Calculated properties

formula; space group; system; observed; functional; result
RbYS₂; #166; under biaxial strain of -0.8% in the (0001) plane; -; DFT-PBEsol; "polycrystalline shear modulus in the Voigt-Reuss-Hill approximation 29.38 GPa; Young's modulus E in the Hill approximation 73.31 GPa; C11 93.15 GPa; C12 26.48 GPa; C13 27.41 GPa"
BN; #187; under biaxial strain of +3% in the (0001) plane; "unstrained BN (cubic, F-43m): shear modulus 405 GPa (polycrystal, 298 K, binderless sintered, grain size 2-12 um); unstrained BN (α, P63/mmc): Young's modulus 33.73 GPa (ceramic, 298 K, hot-pressed, perpendicular to pressing direction)"; rev-vdW-DF2; "polycrystalline shear modulus in the Voigt-Reuss-Hill approximation 99.04 GPa; Young's modulus E in the Hill approximation 225.9 GPa; C11 721.5 GPa; C12 101.2 GPa; C13 -13.65 GPa"
ScAu; #221; -; -; PET-OMAD-S (machine-learned potential); "polycrystalline shear modulus in the Voigt-Reuss-Hill approximation 39.21 GPa; Young's modulus E in the Hill approximation 105.0 GPa; C11 142.0 GPa; C12 91.41 GPa; C44 52.60 GPa; polycrystalline Poisson's ratio ν (Hill average) 0.338"
α′-Ag3In; Pm-3m; at 7.5 GPa; Ag3In (alloy, P63/mmc) at ambient pressure: Young's modulus 82.3 GPa (303 K, nanoindentation); PET-OMAD-S (machine-learned potential); "polycrystalline shear modulus in the Voigt-Reuss-Hill approximation 30.47 GPa; Young's modulus E in the Hill approximation 85.19 GPa; C11 157.9 GPa; C12 129.5 GPa; C44 50.44 GPa; polycrystalline Poisson's ratio ν (Hill average) 0.398"
BaCd₃F₈; #221; -; -; PET-OMAD-S (machine-learned potential); "polycrystalline shear modulus in the Voigt-Reuss-Hill approximation 19.84 GPa; Young's modulus E in the Hill approximation 55.54 GPa; max. Γ phonon freq. (computed cell) 389.0 cm^-1; polycrystalline Poisson's ratio ν (Hill average) 0.400; polycrystalline longitudinal sound velocity 4.461 km/s; polycrystalline transverse sound velocity 1.822 km/s"
C15 Au₂Bi; -; pressure: 6 GPa; -; PET-OMAD-S (machine-learned potential); "polycrystalline shear modulus in the Voigt-Reuss-Hill approximation 33.27 GPa; Young's modulus E in the Hill approximation 93.09 GPa; C11 189.1 GPa; C12 136.4 GPa; C44 38.88 GPa; polycrystalline Poisson's ratio ν (Hill average) 0.399"
rock-salt PbTe; Fm-3m; -; shear modulus 21.1 GPa (300 K, from measured sound speeds, ultrasonic pulse-echo), Young's modulus 56 GPa (cubic, 293 K, polycrystal average from single-crystal data), C11 107.95 GPa (single crystal, 303.2 K), C12 7.7 GPa (300 K), C44 13.22 GPa (altaite, 298 K); DFT-PBEsol; "polycrystalline shear modulus in the Voigt-Reuss-Hill approximation 27.27 GPa; Young's modulus E in the Hill approximation 68.04 GPa; C11 126.0 GPa; C12 4.30 GPa; C44 14.85 GPa"
graphite (C); P63/mmc; -; shear modulus 9.7 GPa (graphite, polycrystal, 298 K, isotropic graphite, extrapolated to zero porosity), Young's modulus 1000 GPa (graphite, single crystal, whisker, tensile modulus along whisker axis), C11 1060 GPa (graphite, single crystal, 293 K), C12 180 GPa (graphite (hexagonal), single crystal), C13 15 GPa (graphite, single crystal, 293 K), C33 36.5 GPa; rev-vdW-DF2; "polycrystalline shear modulus in the Voigt-Reuss-Hill approximation 118.5 GPa; Young's modulus E in the Hill approximation 285.3 GPa; C11 1069 GPa; C12 184.5 GPa; C13 -4.20 GPa; C33 42.93 GPa"
CaRh₂P₂; #139; -; -; PET-OMAD-S (machine-learned potential); "polycrystalline shear modulus in the Voigt-Reuss-Hill approximation 76.16 GPa; Young's modulus E in the Hill approximation 193.4 GPa; C11 225.4 GPa; C12 94.48 GPa; C13 96.21 GPa; C33 237.5 GPa"
ordered Cd₀.₂₅Zn₀.₇₅Se; #8; -; -; DFT-PBEsol; "polycrystalline shear modulus in the Voigt-Reuss-Hill approximation 23.29 GPa; Young's modulus E in the Hill approximation 61.91 GPa; polycrystalline Poisson's ratio ν (Hill average) 0.329; polycrystalline longitudinal sound velocity 4.099 km/s; polycrystalline transverse sound velocity 2.070 km/s"
ZrCO₄; #141; -; -; PET-OMAD-S (machine-learned potential); "polycrystalline shear modulus in the Voigt-Reuss-Hill approximation 116.8 GPa; Young's modulus E in the Hill approximation 296.7 GPa; C11 387.8 GPa; C12 27.20 GPa; C13 159.9 GPa; C33 572.3 GPa"
CaO; -; -; shear modulus 81.2 GPa (cubic), Young's modulus 200 GPa (ceramic), C11 224 GPa (cubic), C12 62 GPa (200 K), C44 83 GPa, Poisson's ratio 0.212 (rock salt, 298 K, Hill average of single-crystal constants, ultrasonic pulse); PET-OMAD-S (machine-learned potential); "polycrystalline shear modulus in the Voigt-Reuss-Hill approximation 76.16 GPa; Young's modulus E in the Hill approximation 185.6 GPa; C11 217.8 GPa; C12 55.89 GPa; C44 73.12 GPa; polycrystalline Poisson's ratio ν (Hill average) 0.218"
PtAgCu₂; #119; -; -; MACE-MPA-0 (machine-learned potential); "polycrystalline shear modulus in the Voigt-Reuss-Hill approximation 33.02 GPa; Young's modulus E in the Hill approximation 91.67 GPa; C11 150.2 GPa; C12 137.6 GPa; C13 117.3 GPa; C33 185.4 GPa"
SiGe; Imm2; -; -; DFT-PBEsol; "polycrystalline shear modulus in the Voigt-Reuss-Hill approximation 40.53 GPa; Young's modulus E in the Hill approximation 102.8 GPa; polycrystalline Poisson's ratio ν (Hill average) 0.268; theoretical Vickers hardness (H_v, empirical model) 6.120 GPa; polycrystalline longitudinal sound velocity 5.868 km/s; polycrystalline transverse sound velocity 3.302 km/s"
hawleyite (CdS); -; under biaxial strain of +1.5% in the (110) plane; "unstrained CdS (P63mc): Young's modulus 45 GPa; unstrained CdS (hexagonal, P63mc): shear modulus 15 GPa (293 K, polycrystal average from single-crystal data), Poisson's ratio 0.38 (polycrystal, 293 K)"; DFT-PBEsol; "polycrystalline shear modulus in the Voigt-Reuss-Hill approximation 18.10 GPa; Young's modulus E in the Hill approximation 49.14 GPa; energy difference ΔE with respect to the unstrained lattice 2.905 meV atom⁻¹; mean biaxial stress (tension positive) 1.336 GPa; polycrystalline Poisson's ratio ν (Hill average) 0.357"
rock salt KI; -; -; shear modulus 5.96 GPa (NaCl structure, polycrystal, 298 K, Voigt-Reuss-Hill average of single-crystal constants, from single-crystal elastic constants), Young's modulus 14 GPa, C11 27.1 GPa (ultrasonic pulse technique), C12 4.5 GPa (NaCl type, single crystal, 298 K), C44 3.64 GPa (ultrasonic pulse technique); DFT-PBE; "polycrystalline shear modulus in the Voigt-Reuss-Hill approximation 5.66 GPa; Young's modulus E in the Hill approximation 14.41 GPa; C11 24.17 GPa; C12 3.87 GPa; C44 3.74 GPa"
CaSiF₆; #225; -; -; DFT-PBEsol; "polycrystalline shear modulus in the Voigt-Reuss-Hill approximation 28.45 GPa; Young's modulus E in the Hill approximation 75.02 GPa; C11 176.9 GPa; C12 14.90 GPa; C44 11.55 GPa"
rock salt LiCl; #225; -; shear modulus 19.3 GPa, Young's modulus 47.97 GPa (NaCl structure, polycrystal, 298 K, Voigt-Reuss-Hill average of single-crystal constants, from single-crystal elastic constants), C11 49.4 GPa (300 K), C12 23.1 GPa (single crystal, 295 K), C44 24.95 GPa (single crystal, 295 K), Poisson's ratio 0.245 (298 K); DFT-PBEsol; "polycrystalline shear modulus in the Voigt-Reuss-Hill approximation 23.88 GPa; Young's modulus E in the Hill approximation 58.47 GPa; C11 64.04 GPa; C12 21.02 GPa; C44 25.60 GPa; polycrystalline Poisson's ratio ν (Hill average) 0.224"
wulfenite (PbMoO₄); #88; -; shear modulus 24.45 GPa (298 K, Hill average from single-crystal elastic constants, ultrasonic pulse), Young's modulus 66 GPa, C11 107.2 GPa (single crystal), C12 63 GPa (wulfenite, single crystal, 298 K), C13 52 GPa (single crystal), C33 91.7 GPa (experiment of Coquin 1971); PET-OMAD-S (machine-learned potential); "polycrystalline shear modulus in the Voigt-Reuss-Hill approximation 24.79 GPa; Young's modulus E in the Hill approximation 66.52 GPa; C11 107.3 GPa; C12 67.08 GPa; C13 50.30 GPa; C33 89.24 GPa"
Ga2AlSb3; I-4m2; -; -; PET-OMAD-S (machine-learned potential); "polycrystalline shear modulus in the Voigt-Reuss-Hill approximation 27.29 GPa; Young's modulus E in the Hill approximation 68.91 GPa; C11 90.12 GPa; C12 18.59 GPa; C13 36.28 GPa; C33 72.71 GPa"
ordered Cs₀.₇₅Rb₀.₂₅I; #221; -; -; PET-OMAD-S (machine-learned potential); "polycrystalline shear modulus in the Voigt-Reuss-Hill approximation 4.00 GPa; Young's modulus E in the Hill approximation 10.51 GPa; max. Γ phonon freq. (computed cell) 65.51 cm^-1; formation energy referenced to the Fm3̄m phases of RbI and CsI 4.889 meV atom⁻¹; polycrystalline Poisson's ratio ν (Hill average) 0.313; polycrystalline longitudinal sound velocity 1.963 km/s"
MgAgAs-type LuNiSb; -; -; -; DFT-PBEsol; "polycrystalline shear modulus in the Voigt-Reuss-Hill approximation 67.67 GPa; Young's modulus E in the Hill approximation 167.8 GPa; C11 212.2 GPa; C12 55.12 GPa; C44 61.25 GPa"
LaAgSb₂; #129; pressure: 8 GPa; -; PET-OMAD-S (machine-learned potential); "polycrystalline shear modulus in the Voigt-Reuss-Hill approximation 42.87 GPa; Young's modulus E in the Hill approximation 112.0 GPa; C11 150.3 GPa; C12 87.22 GPa; C13 69.66 GPa; C33 121.5 GPa"
Ga2AlP2Sb; I-4m2; -; -; PET-OMat-S (machine-learned potential); "polycrystalline shear modulus in the Voigt-Reuss-Hill approximation 37.41 GPa; Young's modulus E in the Hill approximation 93.97 GPa; C11 122.3 GPa; C12 25.02 GPa; C13 47.01 GPa; C33 95.29 GPa"